formula & symmetry & case & experiment & theory & remark & result \\
\hline
La2FeAlO6 & I4/m, no. 87 & (110) in-plane biaxial strain of +3%, no out-of-plane cell relaxation & - & DFT (PBE) & doubtful: the cells may be in different spin or electronic states, so their differences needn't come from the stated change & highest spin moment of any atom 3.973 μB; elastic strain energy -41.54 meV/atom; mean in-plane stress σ_∥ (positive = tensile) 6.603 GPa \\
HfNbO4 & P-4m2 & +2.4% uniaxial strain along [001] & - & DFT (PBEsol) & - & volume 11 Å^3/atom \\
Si2GeN4 & P2_1/m, no. 11 & uniaxial [010] strain of -1% & - & PBE+D3(BJ) & - & reciprocal of the direction-averaged inverse hole effective mass 1.206 m0 \\
Al2BiSe4 & P4/nnc & - & - & SevenNet-l3i5 (machine-learned potential) & - & volume 29 Å^3/atom \\
brownmillerite Sr2In2O5 & Ima2 & -0.8% uniaxial strain along [100] & - & DFT (r2SCAN) & - & elastic strain energy 0.376 meV/atom; tension-positive uniaxial stress -0.837 GPa \\
PdNi6AgIn4 & Pmm2, no. 25 & (001) in-plane biaxial strain of +2.25%, no out-of-plane cell relaxation & - & DFT (PBE) & - & density of states N(E) averaged over approximately E_F ± 0.4 eV 0.790 states/eV per atom; elastic strain energy 11.97 meV/atom; mean in-plane stress σ_∥ (positive = tensile) 4.656 GPa \\
BaZrO3 & I4/mcm, no. 140 & uniaxial [001] strain of -1.5% & - & rigid-ion Morse (force field) & doubtful: the result may have an error that comes from the set-up or the analysis & minimum optical phonon frequency ω_min at the Γ point (imaginary modes negative) 136.8 cm⁻¹ \\
ZnSnPAs & I2_12_12_1, no. 24 & - & - & SevenNet-l3i5 (machine-learned potential) & - & ΔE_f -0.2 eV per atom \\
Al2PAs & Pmn2_1, no. 31 & - & - & MACE-MPA-0 (machine-learned potential) & - & volume 22 Å^3/atom \\
BaSrHf2O6 & P4/mmm, no. 123 & +1.6% (001) biaxial strain & - & DFT (PBE) & - & volume 15 Å^3/atom \\
GeSiO4 & Pmn21 & +0.8% biaxial strain in the (001) plane & - & DFT (PBEsol) & - & largest Ge–ligand distance in the first coordination shell 1.938 angstrom; strain along the (001) plane normal -0.802 % \\
CuH2N & I-4, no. 82 & external pressure of 2 GPa & - & DFT (PBEsol) & - & electron band mass 1.37 m0 \\
InAlO3 & R3, no. 146 & - & - & DFT (PBEsol) & - & volume 11 Å^3/atom \\
Sr3LaVO6 & C2/c, no. 15 & - & - & PBE+U & - & cell parameter a 9.739 angstrom; lattice constant b 9.917 angstrom; lattice parameter c 7.002 angstrom; cell angle beta (conventional cell) 91.90 deg \\
MgCl2 & I-42d & - & - & MACE-MPA-0 (machine-learned potential) & - & Voigt–Reuss–Hill shear modulus 3.57 GPa; aggregate Young's modulus Y (VRH) 8.88 GPa; elastic constant C11 9.35 GPa; elastic constant C12 1.83 GPa; elastic constant C13 5.03 GPa; elastic constant C33 11.86 GPa \\
cubic Laves phase GdPt2 & - & - & formation enthalpy = -299.9 kJ/mol (powder, direct synthesis calorimetry) & PET-OMat-S (machine-learned potential) & - & ΔE_f -1.1 eV per atom \\
ZrNb5N6 & Cmmm, no. 65 & external pressure of 6 GPa & - & DFT (r2SCAN) & - & volume 11 Å^3/atom \\
GeSi3 & R-3m, no. 166 & - & - & PET-OMAD-S (machine-learned potential) & - & volume 22 Å^3/atom \\
Au5HCl4 & I4/mmm, no. 139 & external pressure of 1.5 GPa & - & rVV10 & doubtful: the gap is so narrow that the bands may be crossed or inverted & theoretical minimum direct energy gap 0.043 eV \\
Al3InP4 & P-43m, no. 215 & +0.5% (001) biaxial strain & - & SevenNet-l3i5 (machine-learned potential) & - & elastic strain energy 0.364 meV/atom; mean in-plane stress σ_∥ (positive = tensile) 0.522 GPa \\
GeSb2Te4 & R3m & - & - & rev-vdW-DF2 & - & relative energy vs. the I-4m2 polymorph -135.2 meV/atom \\
MgZnO2 & R-3m, no. 166 & uniaxial [0001] strain of -2% & MgZnO2 (alloy, P63mc): band gap = 4.5 eV (film) & GW (G₀W₀@PBEsol) & - & theoretical E_gap 4.7 eV \\
MgSiN2 & Ima2, no. 46 & - & - & PET-OMat-S (machine-learned potential) & - & volume 12 Å^3/atom \\
Cs2ZnS2O6 & R-3m, no. 166 & - & - & MACE-MPA-0+D3(BJ) (machine-learned potential) & - & Voigt–Reuss–Hill shear modulus 17.01 GPa; aggregate Young's modulus Y (VRH) 45.50 GPa; elastic constant C11 95.69 GPa; elastic constant C12 64.29 GPa; elastic constant C13 24.86 GPa; elastic constant C33 48.10 GPa \\
Zn3Se2Te & P-3m1 & - & - & DFT (PBEsol) & - & theoretical E_gap 0.0 eV \\
TaNbP2 & Pmm2, no. 25 & - & - & DFT (PBE) & - & density of states N(E) averaged over approximately E_F ± 0.2 eV 0.179 states/eV per atom; Voigt–Reuss–Hill shear modulus 122.3 GPa; aggregate Young's modulus Y (VRH) 303.0 GPa; Voigt-Reuss-Hill Poisson ratio ν_VRH 0.238; longitudinal acoustic velocity (polycrystalline average) 6.397 km/s; polycrystalline transverse sound velocity 3.750 km/s \\
Pb5C4Ge & R3m, no. 160 & - & - & DFT (LDA) & - & density of states N(E) averaged over approximately E_F ± 0.2 eV 0.190 states/eV per atom \\
orthorhombic tridymite (SiO2) & C222_1, no. 20 & +1% (001) biaxial strain & SiO2 (C2221): a = 5.034, b = 8.755, c = 8.212 Å (diffraction, on the paper's own axes); unstrained SiO2 (α-tridymite, C2221): density = 2.26 g/cm³ (natural mineral) & DFT (PBEsol) & - & cell parameter a 5.051 angstrom; lattice constant b 8.964 angstrom; lattice parameter c 8.325 angstrom; density 2.117 g/cm³; mean NN distance 1.615 angstrom; distance from oxygen to the closest atom in its first coordination shell 1.610 angstrom \\
AlInGa2Sb4 & P-4m2, no. 115 & -0.5% (100) biaxial strain & - & DFT (PBE) & - & volume 31 Å^3/atom \\
Y2Zr2O7 & Fd-3m & -1.6% biaxial strain in the (001) plane & - & PBE0@PBE & - & theoretical minimum direct energy gap 5.251 eV \\
HfSnS2Se2 & - & free-standing 2D crystal, +1.5% in-plane biaxial strain & - & hybrid DFT (HSE06) & - & electron affinity 6.3 eV \\
Sr2SeSO6 & Pm, no. 6 & - & - & DFT (PBEsol) & - & volume 15 Å^3/atom \\